WC-type molybdenum monophosphide, -0.8% strain applied along the [11-20] axis / LDA+SOC / density of states within about 0.2 eV of the Fermi level 0.403 states/eV per atom / mean Fermi velocity 6.022 10⁵ m/s
δ-niobium(III) nitride / DFT (PBEsol) / density of states within about 0.2 eV of the Fermi level 0.431 states/eV per atom / mean Fermi velocity 9.019 10⁵ m/s
Mn2PtNi5 (P4/mmm) / DFT (PBEsol) / density of states within about 0.2 eV of the Fermi level 1.081 states/eV per atom / spin polarisation near the Fermi level 13.11 % / largest spin moment on one atom 3.236 μB
Heusler MnFe2Al / DFT (PBEsol) (remark: not the ground state; doubtful) / density of states within about 0.2 eV of the Fermi level 0.438 states/eV per atom / spin polarisation near the Fermi level 82.29 %
β-NiZn (Pm-3m, cubic), -2.4% strain applied along the [001] axis / DFT (PBEsol) / density of states within about 0.2 eV of the Fermi level 0.533 states/eV per atom / mean Fermi velocity 5.125 10⁵ m/s / uniaxial stress, positive in tension 0.367 GPa
rock-salt tin monophosphide, -4.5% strain applied along the [001] axis / r2SCAN meta-GGA / density of states within about 0.2 eV of the Fermi level 0.324 states/eV per atom / uniaxial stress, positive in tension -10.10 GPa
cupric telluride (CuTe), 2D sheet / PBE+D3 (remark: doubtful) / density of states within about 0.2 eV of the Fermi level 0.319 states/eV per atom
triiron tetraselenide (Fe3Se4) (C2/m, monoclinic) / DFT (PBE) / density of states within about 0.2 eV of the Fermi level 0.833 states/eV per atom / spin polarisation near the Fermi level -24.30 % / largest spin moment on one atom 1.333 μB [measured: ordered moment 2.27 μB (monoclinic Cr3S4 type, powder, for Fe, 4.2 K, neutron diffraction)]
WNbO4 (Cmmm), on the lattice of WVO4 / DFT (PBEsol) / density of states within about 0.2 eV of the Fermi level 0.502 states/eV per atom
hcp Ir (P63/mmc), +1.5% biaxial strain in the (11-20) plane / DFT (PBE) / density of states within about 0.2 eV of the Fermi level 1.255 states/eV per atom / energy relative to the unstrained cell 13.50 meV/atom / mean in-plane stress, positive in tension 9.537 GPa
In3GaSbBi3 (Pmm2) / r2SCAN meta-GGA (remark: doubtful) / density of states within about 0.2 eV of the Fermi level 0.293 states/eV per atom
B2 AuCd (Pm-3m) / revPBE / density of states within about 0.2 eV of the Fermi level 0.247 states/eV per atom / mean Fermi velocity 15.36 10⁵ m/s
RuSi2 (Fm-3m, cubic), at the lattice parameters of CoSi2 / r2SCAN+rVV10 / density of states within about 0.2 eV of the Fermi level 0.541 states/eV per atom / mean Fermi velocity 7.072 10⁵ m/s
Ta4Mo2RuCo (R-3m, rhombohedral) / DFT (PBE) / density of states within about 0.2 eV of the Fermi level 0.478 states/eV per atom / spin polarisation near the Fermi level 45.21 % / largest spin moment on one atom 1.092 μB
ordered W0.8Mo0.2N (Cm, monoclinic), at 12 GPa / DFT (PBE) / density of states within about 0.2 eV of the Fermi level 0.522 states/eV per atom
TiCoNi2Al2 (Amm2, orthorhombic), +0.8% strain applied along the [010] axis / r2SCAN meta-GGA / density of states within about 0.2 eV of the Fermi level 0.620 states/eV per atom / energy relative to the unstrained cell 0.529 meV/atom / uniaxial stress, positive in tension 1.683 GPa
WTi2 (I4/mmm, tetragonal), -0.75% (001) biaxial strain / DFT (PBEsol) / density of states within about 0.2 eV of the Fermi level 1.676 states/eV per atom / mean Fermi velocity 2.803 10⁵ m/s / energy relative to the unstrained cell 1.201 meV/atom / mean in-plane stress, positive in tension -1.629 GPa
HfRhGe (P-62m, hexagonal), +1% (0001) biaxial strain / r2SCAN meta-GGA / density of states within about 0.2 eV of the Fermi level 0.629 states/eV per atom / mean in-plane stress, positive in tension 2.035 GPa
In2GaAs2Sb (I4mm, tetragonal) / r2SCAN+SOC (remark: doubtful) / density of states within about 0.2 eV of the Fermi level 0.527 states/eV per atom
PdCd2Al (Pm, monoclinic) / r2SCAN meta-GGA / density of states within about 0.2 eV of the Fermi level 0.338 states/eV per atom
NbSSe, 2D sheet, both in-plane lattice constants changed by -1% / GFN1-xTB (tight binding) / density of states within about 0.2 eV of the Fermi level 1.513 states/eV per atom / energy relative to the unstrained cell 1.079 meV/atom / mean in-plane stress, positive in tension -0.714 N/m
CoNi3Ge2Si2 (Pm, monoclinic), [001], [010] shear strain component = +4.5% / AM05 / density of states within about 0.2 eV of the Fermi level 0.292 states/eV per atom
monostrontium ruthenate (SrRuO3) (I4/mcm, tetragonal), +1% (001) biaxial strain / r2SCAN meta-GGA / density of states within about 0.2 eV of the Fermi level 0.250 states/eV per atom / spin polarisation near the Fermi level -94.80 % / largest spin moment on one atom 1.104 μB [measured: unstrained SrRuO3 (perovskite, Pnma): ordered moment 1.4 μB (for Ru, neutron diffraction)]
Ge7C (P3m1, trigonal), -1.6% (0001) biaxial strain / revTPSS (remark: doubtful: the k-mesh, or the interpolation on it, may be too coarse) / density of states within about 0.2 eV of the Fermi level 0.103 states/eV per atom
SrCaCu2O4 (I4/mmm, tetragonal), -1% (001) biaxial strain / DFT (PBE) / density of states within about 0.2 eV of the Fermi level 0.184 states/eV per atom / energy relative to the unstrained cell 3.708 meV/atom
NbMoN2 (P-3m1, trigonal) / DFT (PBEsol) / density of states within about 0.2 eV of the Fermi level 0.382 states/eV per atom / mean Fermi velocity 6.198 10⁵ m/s
Ga2AlN2As (P3m1, trigonal), +2.4% strain applied along the [11-20] axis / DFT (PBE) / density of states within about 0.2 eV of the Fermi level 0.131 states/eV per atom / energy relative to the unstrained cell 2.844 meV/atom / uniaxial stress, positive in tension 3.063 GPa
TiFePdSi2 (I-4m2), on the lattice of ZrFePdSi2 / DFT (PBEsol) / density of states within about 0.2 eV of the Fermi level 0.719 states/eV per atom
PdPtNi6 (P4/mmm, tetragonal) / DFT (PBE) / density of states within about 0.2 eV of the Fermi level 1.544 states/eV per atom / spin polarisation near the Fermi level -69.26 % / largest spin moment on one atom 0.779 μB
AuZnP3 (C2/m, monoclinic), +3% [100] uniaxial strain, lateral dimensions fixed / DFT (PBE) / density of states within about 0.2 eV of the Fermi level 0.208 states/eV per atom
MgOsP2 (R3m, rhombohedral) / revPBE / density of states within about 0.2 eV of the Fermi level 0.916 states/eV per atom / mean Fermi velocity 3.150 10⁵ m/s
CuO (Fm-3m) / DFT (PBE) (remark: doubtful) / density of states within about 0.2 eV of the Fermi level 0.761 states/eV per atom / mean Fermi velocity 4.534 10⁵ m/s / shear modulus (Hill average) 34.40 GPa / Young's modulus (Hill average) 96.95 GPa / elastic constant C11 204.8 GPa / elastic constant C12 164.4 GPa [measured: CuO (C2/c): shear modulus 47 GPa (polycrystal, measured elastic data extrapolated to full density), Young's modulus 125 GPa (polycrystal, measured elastic data extrapolated to full density)]